At the DFT (PBEsol) level, PdAs2O6 (P-31m) shows a calculated bandgap of 0.0 eV.
At the HISS+SOC level, vanadium germanide (V3Ge) (Cmcm) shows a mean atomic volume of 13 A^3/atom. When V3Ge (Pm-3n) is measured, the volume is 13.65 Å³/atom (diffraction).
At the DFT (PBEsol) level, zinc indium gallium oxide (ZnInGaO4) (Imma) shows a calculated direct band gap of 1.594 eV. Measurements on ZnInGaO4 (R-3m) find a band gap of 3.5 eV (single crystal).
At the DFT (PBEsol) level, InSeO3H (P-1) shows an absorption edge at α = 10 μm⁻¹ of 3.401 eV, a reflectance R at λ = 589 nm of 15.95 %, a refractive index at a wavelength of 589 nm of 2.330, an optical constant k at λ = 589 nm of 0.000, a refractive index at a wavelength of 193 nm of 1.997 and an optical constant k at λ = 193 nm of 1.332.
At the HSE12 level, TiCu2Al5 intermetallic (I4/mmm) shows a N(E) within ~0.2 eV of EF of 0.246 states/eV per atom.
According to evGW@r²SCAN, AsCl5 (P21/c) has a calculated bandgap of 4.5 eV.
At the PBEsol+D3(BJ) level, Ca2MgO2I2 (C2/m) shows a calculated direct band gap of 3.679 eV.
According to rVV10, C7H7NO3Te (P-1) has a hole eff. mass (directional harmonic avg.) of 2.177 m_e, a Voigt–Reuss–Hill shear modulus of 4.39 GPa, a Hill Young's modulus EH of 12.06 GPa and a VRH Poisson's ratio of 0.374.
According to PET-OMat-S (machine-learned potential), Cu3Au-type VPt3 (at 6 GPa) has a mean atomic volume of 15 A^3/atom. Experimentally, VPt3 (Pm-3m) at ambient pressure has a volume of 14.49 Å³/atom (diffraction).
At the DFT (PBEsol) level, ordered MoIn0.5Ga0.5O4 (Imm2) shows a N(E) within ~0.4 eV of EF of 0.386 states/eV per atom, a degree of spin polarisation around EF of 37.24 % and a maximum site-projected spin moment of 0.945 μB.
At the DFT (PBEsol) level, NbMoAl6 intermetallic (P4/mmm) shows a N(E) within ~0.2 eV of EF of 0.497 states/eV per atom.
According to vdW-DF3-opt2, C6H4F8N2O6 (P-1) (-1% uniaxial strain along [100]) has a calculated bandgap of 4.3 eV.
At the AM05 level, manganese palladium nitride (MnPdN2) (I-42d) (remark: doubtful: it includes the strain energy of another functional's geometry) shows an E_f of -0.1 eV per atom.
At the GW (G0W0@r²SCAN) level, ordered Sc0.375Ga0.125Al0.5N (Cm) (+2% biaxial strain in the (010) plane, other dimensions held) shows a calculated direct band gap of 4.316 eV.
At the DFT (PBEsol) level, Sr2Au3AlGe4 (P-4m2) (+0.8% uniaxial strain along [001]) shows a N(E) within ~0.2 eV of EF of 0.303 states/eV per atom, a strain-induced change in total energy of 0.220 meV atom⁻¹ and a σ_uniaxial (tensile > 0) of 0.405 GPa.
According to MS-PBEl, C4H7I2NS2 (Cc) (at 5 GPa) (remark: doubtful) has a me* of 5.09 m_e.
At the r2SCAN meta-GGA level, TaCo2Al5 intermetallic (I4/mmm) shows a N(E) within ~0.2 eV of EF of 0.158 states/eV per atom, a Voigt–Reuss–Hill shear modulus of 117.2 GPa, a Hill Young's modulus EH of 283.2 GPa, an elastic modulus C11 of 313.2 GPa, an elastic modulus C12 of 85.97 GPa and an elastic modulus C13 of 97.20 GPa.
At the GW (G0W0@PBEsol) level, I (I4/mmm) (at 6 GPa) shows a calculated bandgap of 0.0 eV. Experiment gives I2 (orthorhombic) at ambient pressure a band gap of 1.3 eV (approximate value).
At the r2SCAN meta-GGA level, BiSbSe3 (P2_1/m) shows a ⟨d⟩ from the Sb site to its 6 NNs of 2.902 Å.
According to HSE06 hybrid DFT, tetragonal AgGaS2 (+0.8% biaxial strain in the (100) plane) has a calculated bandgap of 2.3 eV. Experiment gives unstrained AgGaS2 (I-42d) a band gap of 2.67 eV (powder, UV-visible diffuse reflectance).
At the evGW0@r²SCAN level, CH4N2Se (Pmc2_1) (on the lattice of CH4N2S) (remark: doubtful: a control may not isolate what it is meant to, or may not be quite as described) shows a calculated bandgap of 5.5 eV.
At the DFT (PBEsol) level, tin arsenide (Sn3As4) (P-43m) (at 1 GPa) shows a hole eff. mass (directional harmonic avg.) of 0.339 m_e.
At the r²SCAN+D3(BJ) level, ordered NbW0.5Mo0.5Se4 (Pmm2) (+2.25% uniaxial strain along [100], other dimensions held) shows a N(E) within ~0.4 eV of EF of 0.400 states/eV per atom, a strain-induced change in total energy of 4.887 meV atom⁻¹ and a σ_uniaxial (tensile > 0) of 3.538 GPa.
According to DFT-LDA, cesium tin oxide (Cs2Sn2O5) (C2/m) has a me* of 0.33 m_e.
According to DFT (PBEsol), LuAuAg intermetallic (I4mm) has a mean atomic volume of 19 A^3/atom.
According to r²SCAN+rVV10, yttrium silver silicide (Y2Ag5Si2) (P4/mmm) has an E_f of -0.2 eV per atom.
At the DFT (PBEsol) level, rock-salt SrO (Fm-3m) (+2% biaxial strain in the (110) plane) shows a mean atomic volume of 17 A^3/atom. As measured, unstrained SrO (Fm-3m) has a volume of 17.01 Å³/atom (diffraction).
At the r2SCAN meta-GGA level, RuAu7 intermetallic (I4/mmm) shows a magnetic moment of 0.0 Bohr magnetons per atom.
According to DFT-LDA, P2S3 (P2_1/c) (on the lattice of As2S3) has a hole eff. mass (directional harmonic avg.) of 1.531 m_e.
At the DFT (PBEsol) level, La2TiZnTa2O2 (P-4m2) (remark: without LO-TO splitting) shows a highest optical phonon frequency at Γ of 500 cm⁻¹.
According to OFR2, GeSb6S10 (R-3m) has a calculated direct band gap of 0.454 eV.
At the OFR2 level, U2Zr intermetallic (P6/mmm) shows a N(E) within ~0.2 eV of EF of 1.988 states/eV per atom and a Fermi velocity averaged over the Fermi surface of 2.004 10⁵ m/s.